Q: What does r2SCAN+rVV10 give for Cs₂PaIBr₅ (I4mm)?
A: The ab-plane effective electron mass is 15 m_e.

Task: estimate the r2SCAN+rVV10 result for Ag₃VSeS₃ (R3m).
Answer: ab-plane effective electron mass 5.6 m_e and electron m* (∥ c) 6.1 m_e

Q: What does r2SCAN+rVV10 give for Tl3LaTm2Se6 (C2/m)?
A: The effective mass of electrons at an angle of 7° to the crystallographic a axis is 0.57 m_e, the electron effective mass me* along the b direction is 0.96 m_e and the effective mass of electrons at an angle of 7° to the normal of the ab plane is 1.0 m_e.

Q: What does r2SCAN+rVV10 give for NaAc2TaS6 (R-3)?
A: The ab-plane effective electron mass is 1.1 m_e and the electron m* (∥ c) is 0.91 m_e.

Task: estimate the r²SCAN result for Sr₃In₂(PO₄)₄ (P2₁/c).
Answer: electron effective mass me* along the b direction 0.47 m_e, effective mass of conduction electrons along a direction inclined 20° to the reciprocal lattice vector a* 0.52 m_e and me* (20° from [001]) 0.58 m_e

Q: What does r²SCAN give for Eu₅SiO₄Cl₆ (C2/c)?
A: The effective mass of conduction electrons along a direction inclined 8° to the reciprocal lattice vector a* is 0.45 m_e and the electron effective mass perpendicular to that direction is 0.46 m_e.

Experiment gives Bi2S3 (Pnma) an electron mass of 0.76 m_e (polycrystal, 3.4e+19 carriers per cm³, 295 K).
Q: What does r2SCAN+rVV10 give for Bi2S3 (C2/m)?
A: The electron effective mass me* along the b direction is 0.25 m_e, the me* (24° from [001]) is 0.29 m_e and the electron effective mass along an axis tilted 5 degrees from [101] is 2.2 m_e.

Q: What does r2SCAN+rVV10 give for PuHfBr6 (C2/m)?
A: The electron effective mass along an axis tilted 2 degrees from [101] is 0.25 m_e and the electron effective mass along an axis tilted 3 degrees from [10−1] is 6.3 m_e.

Task: estimate the r2SCAN+U+rVV10 result for MnSnBr₄ (C2/m).
Answer: electron m* (∥ c) 0.40 m_e, electron effective mass me* along the b direction 0.47 m_e and me* (⊥ bc) 11 m_e

Q: What does r²SCAN give for BiMg₂O₂(AsO₄) (Cmcm)?
A: The electron m* (∥ c) is 0.44 m_e, the electron effective mass along a is 0.89 m_e and the electron effective mass me* along the b direction is 47 m_e.

Task: estimate the r2SCAN+rVV10 result for Tl₂Mg₃Cl₈ (C2/m).
Answer: electron effective mass me* along the b direction 1.4 m_e, electron effective mass along an axis tilted 30 degrees from [101] 1.7 m_e and electron effective mass along an axis tilted 16 degrees from [10−1] 3.8 m_e

Task: estimate the r²SCAN result for In₂NpSbO₈ (Cmmm).
Answer: electron effective mass along a 1.6 m_e, electron effective mass me* along the b direction 1.8 m_e and electron m* (∥ c) 4.5 m_e

Task: estimate the r²SCAN result for calcium thorium phosphate (P-1).
Answer: electron effective mass along an axis tilted 21 degrees from [10−1] 13 m_e, effective mass of electrons (10° from the normal to the a–c plane) 20 m_e and electron effective mass along an axis tilted 15 degrees from [101] 35 m_e

Q: What does r2SCAN+rVV10 give for KTl₂I₃ (Immm)?
A: The electron effective mass me* along the b direction is 0.31 m_e, the electron effective mass along a is 0.50 m_e and the electron m* (∥ c) is 0.78 m_e.

Q: What does r²SCAN give for LiC₂O₂ (C2/m)?
A: The electron m* (∥ c) is 1.6 m_e and the electron effective mass me* along the b direction is 31 m_e.

Task: estimate the r2SCAN+rVV10 result for BiAsS3 (Pnma).
Answer: electron effective mass along a 0.32 m_e, electron effective mass me* along the b direction 0.37 m_e and electron m* (∥ c) 0.43 m_e

Task: estimate the r²SCAN result for ZnScInS₄ (Imma).
Answer: electron effective mass me* along the b direction 0.38 m_e, electron m* (∥ c) 0.62 m_e and electron effective mass along a 0.71 m_e

Task: estimate the r2SCAN+U+rVV10 result for Fr2Mn3Cl8 (C2/m).
Answer: electron effective mass me* along the b direction 0.41 m_e, electron effective mass along an axis tilted 2 degrees from [10−1] 0.48 m_e and effective mass of electrons at an angle of 20° to the normal of the ab plane 0.50 m_e

Task: estimate the r²SCAN result for Na₃Y₂ScO₆ (C2/m).
Answer: electron effective mass me* along the b direction 0.90 m_e, effective mass of conduction electrons along a direction inclined 2° to the reciprocal lattice vector a* 1.1 m_e and me* (2° from [001]) 1.5 m_e

Q: What does r2SCAN+rVV10 give for C₁₀H₁₆O₂ (Cc)?
A: The electron m* (∥ c) is 5.1 m_e and the electron effective mass me* along the b direction is 16 m_e.

Q: What does r2SCAN+U+rVV10 give for CsCo₄Cl₈ (P3)?
A: The ab-plane effective electron mass is 4.6 m_e and the electron m* (∥ c) is 0.75 m_e.

Q: What does r2SCAN+U give for Na₄NiRhO₆ (C2)?
A: The electron effective mass me* along the b direction is 1.2 m_e, the effective mass of electrons at an angle of 6° to the crystallographic a axis is 3.1 m_e and the effective mass of electrons at an angle of 6° to the normal of the ab plane is 16 m_e.

Q: What does r2SCAN+rVV10 give for C₁₆H₁₇ClO₆ (C2)?
A: The electron effective mass me* along the b direction is 3.3 m_e.

Task: estimate the r2SCAN+rVV10 result for C₁₃H₂₂O₅ (P-1).
Answer: effective mass of electrons at an angle of 21° to the normal of the ab plane 16 m_e and electron effective mass at 17° from the b axis 32 m_e

Task: estimate the r2SCAN+rVV10 result for RbPu₂Cl₇ (Cmmm).
Answer: electron effective mass me* along the b direction 3.2 m_e and electron effective mass along a 7.8 m_e

Q: What does r2SCAN+U give for TlZnMoF6 (Imma)?
A: The electron effective mass me* along the b direction is 0.78 m_e, the electron effective mass along a is 3.2 m_e and the electron m* (∥ c) is 6.0 m_e.

Task: estimate the r2SCAN+rVV10 result for MgSbS₂I (C2/m).
Answer: electron effective mass me* along the b direction 0.20 m_e, electron effective mass along an axis tilted 12 degrees from [101] 0.89 m_e and electron effective mass along an axis tilted 4 degrees from [10−1] 4.1 m_e

Q: What does r2SCAN+rVV10 give for Pd(O2)F2 (P-1)?
A: The effective mass of electrons (16° from the normal to the a–c plane) is 1.8 m_e, the electron effective mass along an axis tilted 16 degrees from [1−1−1] is 3.0 m_e and the effective mass of electrons at an angle of 24° to the crystallographic a axis is 4.6 m_e.

Task: estimate the r²SCAN result for CeAg₂ZnF₈ (P-1).
Answer: electron effective mass along a 5.6 m_e

Task: estimate the r2SCAN+rVV10 result for C7H5Cl2NS (P21/c).
Answer: effective mass of conduction electrons along a direction inclined 2° to the reciprocal lattice vector a* 4.1 m_e, electron effective mass me* along the b direction 5.5 m_e and me* (2° from [001]) 8.9 m_e

Task: estimate the r²SCAN result for RbLaGe(CN₂)₄ (I-4).
Answer: ab-plane effective electron mass 1.2 m_e and electron m* (∥ c) 1.4 m_e

Q: What does r²SCAN give for RbNa₂SnF₈ (P2/m)?
A: The effective mass of electrons at an angle of 5° to the normal of the ab plane is 15 m_e and the effective mass of electrons at an angle of 5° to the crystallographic a axis is 31 m_e.